[PBEsol] RbLiSnCl6 [P312, trigonal] (remark: without LO-TO splitting): highest zone-center phonon frequency = 317 cm-1
[HSE06] BaNi2Si [R-3m, rhombohedral] (remark: without LO-TO splitting): highest zone-center phonon frequency = 339 cm-1
[PBEsol] FeIr4 [R-3m, rhombohedral] (remark: without LO-TO splitting): highest zone-center phonon frequency = 284 cm-1
[rVV10] SiSbSe3 [R-3] (remark: without LO-TO splitting): highest zone-center phonon frequency = 510 cm-1
[PBEsol] Cd2SiS4 [I-42m, tetragonal], ε_[100] = +3%, uniaxial (remark: without LO-TO splitting): highest zone-center phonon frequency = 525 cm-1
[r2SCAN] SrCaMgPAs [Cmc2_1, orthorhombic], under 1.5 GPa (remark: without LO-TO splitting): highest zone-center phonon frequency = 351 cm-1
[PET-MAD-S 1.6 (machine-learned potential)] LaNi2As2 [I4/mmm] (remark: without LO-TO splitting): highest zone-center phonon frequency = 234 cm-1
[LDA] LiHfIrGe [F-43m] (remark: without LO-TO splitting): highest zone-center phonon frequency = 399 cm-1
[Stillinger-Weber (force field)] ordered Cd0.2Zn0.8S0.2Te0.8 [I-4, tetragonal] (remark: without LO-TO splitting): highest zone-center phonon frequency = 408 cm-1
[HSE06] SrSn4 [I4/mmm, tetragonal] (remark: without LO-TO splitting): highest zone-center phonon frequency = 163 cm-1
[r2SCAN] WZ indium monophosphide, shear strain of +4.5% between the [11-20] and [0001] directions (remark: without LO-TO splitting): highest zone-center phonon frequency = 331 cm-1; vs expt.: unstrained InP (zinc blende (B3), F-43m): highest zone-centre phonon 306.9 cm⁻¹ (confocal micro-Raman)
[r2SCAN] PdAuZn [I4mm, tetragonal], ε_biax = +2.25% in the (001) plane (remark: without LO-TO splitting): highest zone-center phonon frequency = 188 cm-1